How well do first-principles methods describe C16H24Cl4N2Pd (C2)?

### Volume
| source | value | notes |
|---|---|---|
| r2SCAN+rVV10 | 10.58 Å³/atom | calculated |
| experiment | 11.40 Å³/atom | 296 K, diffraction |